DFT results

| Compound | Symmetry | Case | Theory | Remark | Result | observed |
|---|---|---|---|---|---|---|
| AlB2-type CrB2 | - | - | HSE | - | formation energy -0.3 eV/atom | formation enthalpy = -31 kcal/mol, or -0.448 eV/atom (C32, hexagonal) |
| Sr3Lu2O5Te | P4/mmm | - | HSE | - | formation energy -3.0 eV/atom | - |
| chalcopyrite CuAlSe2 | I-42d | - | GGA-PBEsol | - | volume 21 Å³/atom | volume = 21.54 Å³/atom (diffraction) |
| corundum-type In2S3 | - | under +5.4% shear between [11-20] and [1-100] | HSE | - | mean distance to the nearest neighbour 2.540 Å; shortest distance from S to its first shell of neighbours 2.525 Å; longest distance from S to its first shell of neighbours 2.766 Å | - |
| HfAu4Zn intermetallic | C2/m | - | r²SCAN | - | lowest optical phonon at the zone centre (negative if imaginary) 60.12 cm⁻¹ | - |
| Zr6SnBi2 intermetallic | P-62m | - | GGA-PBEsol | - | formation energy -0.4 eV/atom | - |
| calcium gold phosphide Ca2AuP | R3m | - | HSE | - | bulk modulus 37 GPa | - |
| mercury manganese sulfide HgMn6S7 | I-4m2 | - | GGA-PBEsol | - | net magnetic moment 2.1 μB/atom | - |
| mercury beryllium sulfide Hg3Be2S5 | R3m | uniaxially strained by -1% along [0001] | r²SCAN | - | mean transverse strain 0.411 % | - |
| LaMnO3 | Pm-3m | - | rev-vdW-DF2 | - | formation energy -2.8 eV/atom | LaMnO3 (Pnma): formation enthalpy = -1425 kJ/mol (298.15 K, experimental standard enthalpy) |
| ordered Ga0.25Al0.75As | R3m | -3% (0001) biaxial strain | GGA-PBEsol | - | lattice constant a 3.894 Å; lattice constant c 39.97 Å; density 4.274 g/cm³; mean distance to the nearest neighbour 2.414 Å; shortest distance from Ga to its first shell of neighbours 2.412 Å; longest distance from Ga to its first shell of neighbours 2.442 Å | - |
| Sc4IrCo intermetallic | P4/mmm | - | DFT-LDA | doubtful | density of states within about 0.2 eV of the Fermi level 0.999 states/eV per atom | - |